LiWO2 in #166
functional: GGA-PBE
volume: 9.2 Å3/atom

perite (PbBiO2Cl)
functional: MACE-MPA-0 (machine-learned potential)
volume: 20.6 Å3/atom
observed: volume = 19.49 Å³/atom (diffraction)

Ni3Ru2Al3 in Pmm2
functional: GGA-PBE
volume: 12.7 Å3/atom

RbNaO8I2 in #160
functional: MACE-MPA-0+D3(BJ) (machine-learned potential)
remark: doubtful: it relaxed to a cell whose proportions differ from the given one's by over 8%
volume: 30.6 Å3/atom

Pb2TiSnO6 in P4mm
functional: rVV10
volume: 14.5 Å3/atom

TiO2 in #20
functional: rigid-ion Morse (force field)
volume: 23.3 Å3/atom
observed: TiO2 (P42/mnm): volume = 10.39 Å³/atom (diffraction)

ordered Zr0.25Ti0.75O2 in #21
functional: r2SCAN+rVV10
volume: 12.1 Å3/atom

WMoS4 in P-6m2, at 0.5 GPa
functional: GFN1-xTB (tight binding)
volume: 17.2 Å3/atom